Computed values

compound  symmetry  case  functional  remark  result  measured
C<sub>6</sub>Nb<sub>5</sub>  P6<sub>3</sub>/mcm  -  PBE  doubtful: it includes the strain energy of another functional's geometry  formation energy per atom -0.12 eV/atom  -
SnSiO4  Cmmm  -1.5% biaxial strain in the (001) plane  PBE  -  d<sub>max</sub> from Sn to its first coordination shell 2.067 angstrom; ε<sub>zz</sub> (z normal to the (001) plane) 1.049 %  -
Co2PdPtCu4  P4mm  +1.5% biaxial strain in the (001) plane, other dimensions held  PBE  -  net spin moment 0.49 μB per atom  -
HfO<sub>2</sub>  P4<sub>2</sub>/nmc  -1.5% biaxial strain in the (001) plane  PET-MAD-S 1.6+D3(BJ) (machine-learned potential)  -  mean atomic volume 10.8 Å^3/atom  unstrained HfO2 (P21/c): volume = 11.53 Å³/atom (diffraction)
Au<sub>3</sub>Ni<sub>3</sub>Sn<sub>2</sub>  Pmm2  -  MACE-MPA-0 (machine-learned potential)  -  polycrystalline shear modulus in the Voigt-Reuss-Hill approximation 15.36 GPa; Hill-averaged Young's modulus 43.98 GPa  -
AlB<sub>3</sub>N<sub>4</sub>  R3m  at 1 GPa  rVV10  -  unit cell dimension a 2.651 angstrom; c-axis lattice parameter 37.91 angstrom; mass per unit volume 2.493 g/cm³; average distance from each atom to its closest neighbor 1.563 angstrom; d<sub>min</sub>(B–first shell) 1.531 angstrom; d<sub>max</sub> from B to its first coordination shell 1.531 angstrom  -
β-Br<sub>4</sub>Si  -  +1.5% uniaxial strain along [001], other dimensions held  LDA  -  average electron effective mass 0.67 m_e  -
Co<sub>25</sub>Y<sub>4</sub>Zr  Cmmm  -  PBE  -  mean atomic volume 13.6 Å^3/atom  -
Sr2HfTiO6  I4/m  -  SevenNet-l3i5+D3(BJ) (machine-learned potential)  -  frequency of the lowest Γ-point optical mode (negative values denote imaginary frequencies) -38.22 cm⁻¹  -
Cu<sub>2</sub>S  F-43m  -  PBEsol  -  computed bandgap energy 0.00 eV  Cu2S (P21/c): band gap = 1.2 eV (indirect)
Dy<sub>2</sub>EuS<sub>4</sub>  Pnma  -  PBE+U  -  formation energy per atom -2.41 eV/atom  -
O<sub>2</sub>Ti  P4<sub>2</sub>/nmc  -  r2SCAN0  -  computed minimum direct band gap 5.134 eV  O2Ti (anatase, I41/amd): smallest direct gap = 3.98 eV (experiment quoted from earlier work)